DFT results

Formula, Space group, Case, Method, Remark, Result, measured
Ca5MgTe5S, Cm, -, SevenNet-l3i5 (machine-learned potential), -, transverse acoustic velocity v_T in polycrystalline form 2.182 km/s; Debye temperature from elastic constants 232.0 K, -
PtCu8, I4/mmm, "neutral N at an interstitial site (N(i)), periodic cell with 27 atoms", BEEF-vdW, -, density of electronic states g(E) within roughly 0.4 eV on either side of the Fermi level 0.317 states/eV per atom, -
NiGeO3, R-3, -, DFT-HSE06, -, enthalpy of formation -1.64 eV atom⁻¹, -
RhAu3Cu4, C2/m, -, DFT-r2SCAN, -, enthalpy of formation -0.03 eV atom⁻¹, -
SrNi4O8, R-3m, "Mg atom occupying a Ni lattice site (Mg(Ni)) (site 1 of 2), 6.25% Mg doping", DFT-PBEsol, -, density of electronic states g(E) within roughly 0.4 eV on either side of the Fermi level 0.583 states/eV per atom; near-E_F spin polarization 41.18 %; total spin moment m_s of the cell 5.823 μ_B; highest spin magnetic moment among all atomic sites 0.862 μ_B, -
Ba4Cu3O6Se, Im-3m, "neutral Se-on-Cu antisite, 28-atom cell, from the pure elements", DFT-PBEsol, -, defect formation enthalpy ΔH_f 0.54 eV, -
NbMo2 (110), I4/mmm, 6.7-Å-thick slab, DFT-PBEsol, -, work function Φ 4.68 eV, -
Ba2ZrTiN4, P4mm, "C substituting for N (next to 1 Zr), 1 in 16", DFT-r2SCAN, -, calculated energy gap between occupied and unoccupied states 0.000 eV, -
Y6Ge2Se3S, P-1, "neutral Y vacancy (V(Y)) (next to 3 Ge and 3 Se), periodic cell with 36 atoms", DFT (LDA), -, density of electronic states g(E) within roughly 0.4 eV on either side of the Fermi level 0.290 states/eV per atom, -
Ba2Zn2PAsO, Cm, -, SevenNet-l3i5 (machine-learned potential), -, enthalpy of formation -1.17 eV atom⁻¹, -
Au4Ag3Sn2 (110), C2/m, 7.7-Å-thick slab, r2SCAN+D3(BJ), -, work function Φ 4.54 eV, -
perovskite KUO3, -, -, DFT-PBEsol, -, frequency of the highest optical mode at Γ in the computed cell 805.4 cm⁻¹; highest spin magnetic moment among all atomic sites 0.841 μ_B, "ordered moment = 0.2 μB (for U, roughly, at a low temperature, by neutron diffraction, on a powder)"
yttrium disulfide (YS2), C2/m, "(010) surface, 6.4-Å-thick slab", DFT-HSE06, -, surface energy σ 0.75 J/m2, -
Cd5Pb3Sn2Se4Te6, C2, -, DFT-r2SCAN, doubtful: the cell and its end members may not have kept one structure, mixing energy relative to Pb4SnSe2Te3 and Cd4SnSe2Te3 in the Imm2 structure 20.48 meV/atom, -
NiAgS4, P2/c, "neutral S vacancy (V(S)) (site 2 of 2), periodic cell with 24 atoms", DFT-PBEsol, -, density of electronic states g(E) within roughly 0.4 eV on either side of the Fermi level 0.473 states/eV per atom, -
Al6NAsSb4, C2, "neutral Sb vacancy (V(Sb)) (site 4 of 4), 36-atom simulation cell, with respect to the elemental phases", DFT-r2SCAN, -, defect formation enthalpy ΔH_f 2.66 eV, -
ZrCd3, Pm-3m, -, HSE03, -, calculated band-gap energy 0.00 eV, -
Cs2Au4AsP, Amm2, -, N12, -, frequency of the highest optical mode at Γ in the computed cell 346.7 cm⁻¹; mixing energy relative to CsAu2P and CsAu2As in the Cmcm structure 3.883 meV/atom, -
Ca2Al3Se6, C2/m, -, DFT (LDA), -, cell volume per atom 22.1 Å³/atom, -
Zr2ZnN, Cmcm, -, PET-MAD-S 1.6 (machine-learned potential), -, Hill-averaged shear modulus G_H 80.89 GPa; Young's modulus (Voigt–Reuss–Hill average) 201.8 GPa; Voigt-Reuss-Hill Poisson ratio ν_VRH 0.248; longitudinal acoustic velocity (polycrystalline average) 5.874 km/s; transverse acoustic velocity v_T in polycrystalline form 3.402 km/s; Debye temperature from elastic constants 450.4 K, -
Y2Au, Pnma, "Cd atom occupying an Au lattice site (Cd(Au)), 1 of 8 replaced", DFT-r2SCAN, -, length of lattice vector a 7.142 angstrom; b 4.999 angstrom; cell parameter along the c axis 8.968 angstrom; average distance from the dopant site to its 7 nearest neighbors 3.117 angstrom; volumetric strain based on volume per atom 0.938 %, -
AuAg2, Immm, -, DFT-r2SCAN, -, length of lattice vector a 2.878 angstrom; b 4.168 angstrom; cell parameter along the c axis 8.666 angstrom, -
trigonal dilithium hexafluorozirconate (10-10), -, 12.9-Å-thick slab, HISS, -, E_vac − E_VBM 11.39 eV, -
Ba2HfZrF12, C222, -, G0W0+BSE, -, electron–hole binding energy of the lowest direct excitonic state 2.468 eV; photon energy of the first optically allowed exciton resonance 8.594 eV; 589 nm refractive index with excitonic contributions included 1.558, -